compound & space group & case & theory & work function Φ [eV] & measured \\
\hline
VB3 (vanadium boride) & No. 166 & (10-14) surface plane, B termination above V, B and B & DFT-r2SCAN & 5.26 & - \\
Lu2Cr2C3 (lutetium chromium carbide) & No. 12 & (001) surface plane, Lu termination above C & DFT-r2SCAN & 2.98 & - \\
Ba2PdP3 (barium palladium phosphide) & No. 14 & (001) surface plane, Ba termination above 2 P & r2SCAN+rVV10 & 2.58 & - \\
Y3P2Se(10-12) slab & No. 164 & Y termination above YP2Se & DFT-r2SCAN & 2.90 & - \\
SrRu3O9 (strontium ruthenium oxide) & No. 11 & (001) surface plane, a half-occupied layer of O termination above Ru2O2 & DFT-r2SCAN & 6.25 & - \\
Rh & Fm-3m & (111) surface, ending in Rh over Rh & DFT-r2SCAN & 5.13 & work function = 5.4 eV (fcc, (111) face) \\
intermetallic CaPdSn(100) slab & No. 62 & Ca termination above Sn & DFT-r2SCAN & 2.73 & - \\
antiperovskite La3AlC(100) slab & - & La2C termination above LaAl & DFT-r2SCAN & 2.78 & - \\
Pb(110) slab & No. 225 & a half-occupied layer of Pb termination above Pb & DFT-r2SCAN & 3.73 & Pb (Fm-3m): work function = 4.06 eV (photoelectric) \\
La2Sb (lanthanum antimonide) & No. 139 & (101) surface plane, La termination above Sb & r2SCAN+rVV10 & 2.89 & - \\
Al3TiN4 (aluminum titanium nitride) & No. 221 & (210) surface plane, Al2N2 termination above AlTiN2 & DFT-r2SCAN & 3.36 & - \\
Ta4C3N(210) slab & No. 221 & TaC (out of Ta2CN) termination above Ta2C2 & DFT-r2SCAN & 3.92 & - \\